Within r²SCAN, CsRbSrTe2O8 in R3m (remark: doubtful: two programs disagree under PBEsol) is found to have a lattice constant c of 22.77 Å. tetragonal ScNbGe in P4/nmm was studied in PBEsol, where its calculated band gap equals 0.0 eV. Within PBEsol, rhombohedral Ba2LaRuO6 in R-3 ((0001) in-plane biaxial strain of +0.75%) (remark: not the ground state) is found to have a net magnetic moment of 0.3 μB/atom. double perovskite Sr2AlTaO6 in Fm-3m was studied in r²SCAN, where its volume equals 12 Å³/atom. Within PBEsol, monoclinic InGa3SbAs3 in Pm is found to have a formation energy of -0.2 eV/atom. In the lab, MoO2 (monoclinic, P21/c) shows a highest zone-centre phonon of 740 cm⁻¹ (film, Raman spectroscopy). rhombohedral MoO2 in R3m was studied in LDA (remark: without LO-TO splitting), where its highest zone-center phonon frequency equals 732 cm-1. hcp Ru in P63/mmc was studied in GFN1-xTB (tight binding) (remark: without LO-TO splitting), where its highest zone-center phonon frequency equals 196 cm-1. Within r²SCAN, hexagonal YScAl6 in P-6m2 is found to have a lattice constant a of 6.130 Å, a lattice constant c of 4.544 Å, a density of 3.321 g/cm³ and a mean distance to the nearest neighbour of 2.802 Å.